{"formula": "Zr₄Al₃C₆", "sg": "P6₃/mmc, hexagonal", "case": "+3% uniaxial strain along [0001]", "xc": "r²SCAN", "mean strain normal to the load axis [%]": -0.477}
{"formula": "Sn₂PtS₆", "sg": "P3̄m1, trigonal", "xc": "PBE+D3(BJ)", "remark": "without LO-TO splitting", "highest Γ-point phonon frequency [1/cm]": 358}
{"formula": "lanthanum yttrium oxide", "sg": "P3̄m1, trigonal", "case": "-3% biaxial strain in the (0001) plane", "xc": "GGA-PBEsol", "ΔE vs. the undeformed cell [meV atom⁻¹]": 23.10, "mean in-plane stress σ_∥ (positive = tensile) [GPa]": -8.632}
{"formula": "SrBiSbO6", "sg": "P312", "case": "at 20 GPa", "xc": "PBE+D3", "electron band mass [m_0]": 0.39}
{"formula": "BiSbTe₃", "sg": "P2₁/m, monoclinic", "xc": "r²SCAN", "theoretical smallest direct gap [eV]": 0.282}
{"formula": "FeSn2", "sg": "Fmmm", "xc": "LDA (VWN)", "magnetic moment [μ_B/atom]": 0.0}
{"formula": "BST50", "sg": "Amm2, orthorhombic", "case": "-1% biaxial strain in the (010) plane", "xc": "GGA-PBEsol", "theoretical VBM–CBM gap [eV]": 2.0, "experiment": "Ba0.5Sr0.5TiO3 (alloy, Pm-3m): optical gap 3.96 eV (film)"}
{"formula": "Ge3Si3N8", "sg": "C2", "case": "+1.2% biaxial strain in the (010) plane", "xc": "SevenNet-l3i5 (machine-learned potential)", "V/N [Å³/atom]": 11}
{"formula": "VAg₃", "sg": "Pm3̄m, cubic", "case": "+1% uniaxial strain along [111]", "xc": "MACE-MPA-0 (machine-learned potential)", "ΔE vs. the undeformed cell [meV atom⁻¹]": 0.519, "tension-positive uniaxial stress [GPa]": 0.934}
{"formula": "Cr2MnFe", "sg": "P4/mmm", "xc": "GGA-PBE", "remark": "doubtful", "theoretical VBM–CBM gap [eV]": 0.0}
{"formula": "platinum diarsenide", "sg": "P3̄m1, trigonal", "xc": "optB86b-vdW", "remark": "doubtful: it includes the strain energy of another functional's geometry", "formation enthalpy [eV atom⁻¹]": -0.2, "experiment": "PtAs2 (Pa-3): formation enthalpy -175.7 kJ/mol (powder, 298 K, torsion effusion decomposition pressures)"}
{"formula": "KCuH₃", "sg": "I4/mcm, tetragonal", "xc": "GGA-PBE", "theoretical VBM–CBM gap [eV]": 0.0}
{"formula": "ordered Sn₀.₅Ge₀.₅O", "sg": "P4/nmm, tetragonal", "xc": "DFT-LDA", "remark": "doubtful: it includes the strain energy of another functional's geometry", "formation enthalpy [eV atom⁻¹]": -1.4}
{"formula": "CoPt", "sg": "Pm-3m", "xc": "DFT-LDA", "formation enthalpy [eV atom⁻¹]": 0.1, "experiment": "CoPt (P4/mmm): formation enthalpy -25 kJ/mol (thermochemical compilation)"}
{"formula": "paraelectric lithium niobate", "xc": "WC", "formation enthalpy [eV atom⁻¹]": -2.8, "experiment": "LiNbO3 (rhombohedral, R3c): formation enthalpy -1342 kJ/mol (powder, 298 K, oxide melt solution calorimetry with thermochemical cycle)"}
{"formula": "TaW₂Mo₂C₅", "sg": "P3m1, trigonal", "case": "at 4.5 GPa", "xc": "r²SCAN", "V/N [Å³/atom]": 10}